Simulation summary

We ran optB88-vdW+U on orthorhombic HfNbTiO6 (space group Imm2) and found that its total magnetic moment per atom is 0.11 Bohr magnetons per atom.
When VNbO4 (space group Cmmm) (+3% biaxial strain in the (010) plane) is calculated with PBEsol, the total magnetic moment per atom is 0.32 Bohr magnetons per atom.
We ran WC on tetragonal CoNi3 (space group I4/mmm) (+1% uniaxial strain parallel to [001]) and found that its total magnetic moment per atom is 0.90 Bohr magnetons per atom. In experiments on unstrained CoNi3 (Fm-3m), the saturation moment per atom is 0.9 μB (extrapolated to 0 K and infinite field, magnetic induction).
We ran revTPSS on Sc2Fe17C3 (space group R-3m) (+2.4% uniaxial strain along [0001]) and found that its total magnetic moment per atom is 1.52 Bohr magnetons per atom.
When monoclinic Mn4CrSbO8 (space group C2) is calculated with PBE+U, the total magnetic moment per atom is 0.00 Bohr magnetons per atom.
We ran rev-vdW-DF2 on NiBrI (space group R3m) (+1% biaxial strain in the (0001) plane) and found that its total magnetic moment per atom is 0.00 Bohr magnetons per atom.
We ran PBE+U on monoclinic LaVNbO6 (space group C2) and found that its total magnetic moment per atom is 0.11 Bohr magnetons per atom.
When rhombohedral HfVSe4 (space group R-3m) is calculated with PBE, the total magnetic moment per atom is 0.33 Bohr magnetons per atom.
We ran LDA on a sheet of VOCl (vanadium(III) oxychloride) (-2.4% in-plane biaxial strain) and found that its total magnetic moment per atom is 0.67 Bohr magnetons per atom.
We ran r2SCAN on monoclinic Ag6MnFe2O6 (space group C2/c) and found that its total magnetic moment per atom is 0.00 Bohr magnetons per atom.
We ran PBE on cubic Fe4Co3Ni (space group Im-3m) (-1% uniaxial strain parallel to [111]) and found that its total magnetic moment per atom is 2.10 Bohr magnetons per atom.
When hcp cobalt (space group P63/mmc) ((0001)-plane biaxial strain: +2.4%) is calculated with PBEsol, the total magnetic moment per atom is 1.60 Bohr magnetons per atom. As measured, unstrained Co (P63/mmc) has a saturation moment per atom of 1.8 μB (saturation magnetization).
When V2Sn2S7Se (space group P3m1) (+2% uniaxial strain along [11-20], other dimensions held) is calculated with PBE+D3(BJ), the total magnetic moment per atom is 0.18 Bohr magnetons per atom.
We ran PBE on MnS2 (space group Pnnm) (-1.5% uniaxial strain along [100]) and found that its total magnetic moment per atom is 0.00 Bohr magnetons per atom.
When SrMnO3 (space group P63/mmc) (spins alternating (0001) planes) is calculated with RPBE, the total magnetic moment per atom is 0.00 Bohr magnetons per atom.
We ran PBE on orthorhombic TiZr2Se6 (space group Immm) and found that its total magnetic moment per atom is 0.06 Bohr magnetons per atom.
We ran revTPSS on tetragonal La2Mn2O3Se2 (space group I4/mmm) (ferromagnetic) and found that its total magnetic moment per atom is 1.10 Bohr magnetons per atom.
When cubic Sr2FeCoO6 (space group Fm-3m) is calculated with LDA, the total magnetic moment per atom is 0.53 Bohr magnetons per atom. As measured, SrFe0.5Co0.5O3 (alloy, Pm-3m) has a saturation moment per atom of 0.6 μB.
When rhombohedral Mg2LaNi9 (space group R-3m) is calculated with PBEsol (remark: doubtful), the total magnetic moment per atom is 0.13 Bohr magnetons per atom.
When rhombohedral MnWF6 (space group R-3) ((0001)-plane biaxial strain: -0.8%) is calculated with PBE, the total magnetic moment per atom is 0.38 Bohr magnetons per atom.
We ran PBEsol on hexagonal RhCu (space group P-6m2) ((0001)-plane biaxial strain: -2%) (remark: doubtful) and found that its total magnetic moment per atom is 0.00 Bohr magnetons per atom.
We ran PBE on tetragonal CoNiC2 (space group P4/mmm) and found that its total magnetic moment per atom is 0.23 Bohr magnetons per atom.
We ran PBEsol on orthorhombic KLaCrO3 (space group Imm2) (lattice fixed to that of KYCrO3) and found that its total magnetic moment per atom is 0.48 Bohr magnetons per atom.
We ran rVV10 on trigonal VMoCl6 (space group P-31m) and found that its total magnetic moment per atom is 0.45 Bohr magnetons per atom.